Simulation summary

| Formula | Symmetry | System | Method | Remark | Result | measured |
|---|---|---|---|---|---|---|
| NbS2Cl2 | C2/c | - | r2SCAN+rVV10 | - | net magnetic moment μ 0.00 μB per atom | - |
| tetragonal CaZnBr$_4$ | #88 | - | HSE06 | - | theoretical energy band gap 4.61 eV | - |
| tetragonal Cs$_2$NaPtH$_5$ | #123 | - | r2SCAN+rVV10 | - | ΔH$_f$ -0.41 eV atom⁻¹ | - |
| CsAuSe2 | P4/mbm | - | r2SCAN | - | ρ 6.16 g/cm^3; formation energy ΔE$_{cp}$ relative to the most competing phases -26 meV atom⁻¹; E$_{coh}$ 3.02 eV atom⁻¹ | - |
| monoclinic YBiSb$_2$O$_8$ | #5 | - | G₀W₀@r2SCAN (with r2SCAN's spin-orbit coupling added) | - | theoretical minimum direct band gap (G0W0+SOC) 4.38 eV; theoretical minimum direct gap minus fundamental gap from G0W0 with spin-orbit coupling 0.09 eV | - |
| rhombohedral HgNiF$_6$ | #166 | temperature: 300 | self-consistent phonons (a learned potential corrected by PBEsol, on DFT's structure as the potential relaxed it when warm) | - | minimum static SCPH frequency in the superlattice at 300 K with a PBEsol-corrected potential -34 1/cm; static ω$_{min}$ of the cell-doubling modes (SCPH, 300 K, PBEsol-corrected potential) -14 1/cm; static frequency of the lowest zone-centre optic mode at 300 K from SCPH using a potential corrected to PBEsol -34 1/cm; anharmonicity measure σ at 300 K (SCPH, PBEsol-corrected potential) 0.40 | - |
| tetragonal Cu$_2$FeGaTe$_4$ | #115 | - | r2SCAN+rVV10 | - | net magnetic moment μ 0.00 μB per atom | - |
| PbSeO4 | I41/a | - | DD-r2SCANH with spin-orbit coupling | - | difference between the lowest direct and fundamental band gaps (E$_{dir}$ − E$_g$) in DD-r2SCANH 0.18 eV | - |
| SO2 | Aea2 | - | HSE06 | - | theoretical energy band gap 4.09 eV | - |
| tetragonal Ag$_2$SrO$_2$ | #141 | - | r2SCAN | - | ρ 6.68 g/cm^3; formation energy ΔE$_{cp}$ relative to the most competing phases 49 meV atom⁻¹; E$_{coh}$ 3.92 eV atom⁻¹ | - |
| monoclinic AgSb$_2$Se$_3$Br | #11 | - | r2SCAN+rVV10 | - | net magnetic moment μ 0.00 μB per atom | - |
| tetragonal AgAlS$_2$ | #115 | - | r2SCAN | - | hole effective mass in the heaviest direction 1.97 mₑ; energy separation between the highest and second-highest valence bands at the VBM k-point 0.00 eV; min[E$_{CB2}$(k) − E$_{CB1}$(k)] for k near the CBM 1.17 eV; closest approach in energy of the top valence band to the next lower band around the VBM 0.00 eV; energy of the lowest opposite-spin conduction state above the conduction band minimum 0.00 eV; energy separation between the VBM and the opposite-spin valence band edge 0.00 eV | - |
| orthorhombic GaTeI | #62 | - | r2SCAN+D4, averaged at 300 K | - | mean hole effective mass m$_h$* 0.88 mₑ | - |
| Sc2TcIn | P4/mmm | - | r2SCAN | - | net magnetic moment μ 0.00 μB per atom | - |
| tetragonal Yb$_2$InSn$_2$ | #100 | - | r2SCAN | - | cell volume per atom 27.4 Å3/atom | - |
| CsCuZnS2 | I-4m2 | element: Cu | PBEsol, harmonic | - | PBEsol frequency of the lowest zone-center optical mode (imaginary given as negative) 58 1/cm; GGA-PBEsol frequency of the top Gamma-point phonon excluding the LO shift 292 1/cm; minimum phonon wavenumber over wave vectors that double the unit cell (DFT-PBEsol, negative when imaginary) 39 1/cm; largest imaginary phonon frequency from PBEsol (shown as negative, 0 if none) 0 1/cm; highest phonon frequency calculated with PBEsol 293 1/cm; PBEsol mean phonon frequency ⟨ω⟩ 148 1/cm | - |
| KLu2F7 | Cmmm | - | r2SCAN+rVV10 | - | cell volume per atom 15.8 Å3/atom | - |
| epsilon-GaSe | - | carriers: electrons | full matrix elements in PBEsol, on HSE06's bands | - | electron mobility calculated with full electron–phonon matrix elements 490 cm²/Vs | - |
| orthorhombic Cs$_2$W$_2$O$_7$ | #64 | - | r2SCAN | without LO-TO splitting | highest Γ-point phonon frequency 973 1/cm | - |
| KBaNb2N4 | P21/m | - | r2SCAN | - | theoretical energy band gap 0.00 eV | - |
| hexagonal Nb$_3$Te$_4$ | #176 | element: Te | r2SCAN+rVV10, harmonic | - | one-dimensional root-mean-square displacement of tellurium at 298 K from dispersion-corrected r2SCAN 0.081 Å | - |
| tetragonal CdIn$_2$S$_4$ | #82 | - | r2SCAN | - | ρ 4.25 g/cm^3; formation energy ΔE$_{cp}$ relative to the most competing phases 41 meV atom⁻¹ | CdIn2S4 (spinel, Fd-3m): density 4.934 g/cm³ (X-ray density) |
| ZnInPO4 | Pna21 | - | r2SCAN+rVV10 | - | theoretical energy band gap 2.64 eV | - |
| rhombohedral AgBiS$_2$ | #166 | - | r2SCAN+rVV10 | - | cell volume per atom 21.9 Å3/atom | AgBiS2 (P-3m1): volume 22.79 Å³/atom (diffraction) |